Simulation summary

compound & space group & system & experimental value & theory & remark & result \\
\hline
cubic Pb3Cd & Pm-3m, no. 221 & - & - & DFT-LDA & doubtful: it includes the strain energy of another functional's geometry & energy of mixing from Pb and Cd in the Fm-3m structure 50.49 meV/atom \\
half-Heusler FeVSb & - & - & - & PET-OMAD-S (machine-learned potential) & - & bulk modulus 159 GPa \\
tetragonal PbHCl & P4/nmm, no. 129 & - & - & GLLB-SC & - & hole mass (harmonic mean over directions) 0.482 m_e \\
Na & Im-3m & - & volume = 37.98 Å³/atom (78 K, diffraction) & PBEsol+SOC & - & volume 36 Å³/atom \\
w-BN & P63mc & at 5 GPa & - & GFN1-xTB (tight binding) & - & mean electron effective mass 1.14 m_e \\
α-aluminum hydride & - & 3 GPa & AlH3 (Pnnm) at ambient pressure: volume = 9.52 Å³/atom (293 K, diffraction) & DFT-LDA & - & volume 7 Å³/atom \\
zinc blende tin carbide & - & - & - & DFT (PBEsol) & - & mean electron effective mass 0.08 m_e \\
tetragonal Al2InP2Sb & I-4m2, no. 119 & - & - & DFT (PBEsol) & doubtful & static dielectric constant 13 \\
C15 Mo2Zr & Fd-3m, no. 227 & - & formation enthalpy = -17.4 kJ/mol (powder, high-temperature direct synthesis calorimetry) & DFT (r2SCAN) & - & formation energy -0.1 eV/atom \\
Ca2SeO & P4/mmm & - & - & DFT (PBEsol) & - & elastic Debye temperature 432.6 K \\
fcc palladium & - & - & - & rSCAN & - & density of states within about 0.2 eV of the Fermi level 2.017 states/eV per atom; mean Fermi velocity 2.991 10⁵ m/s \\
tetragonal GaAl2N3 & I4/mmm, no. 139 & - & - & DFT (PBEsol) & without LO-TO splitting & highest zone-center phonon frequency 708 cm-1 \\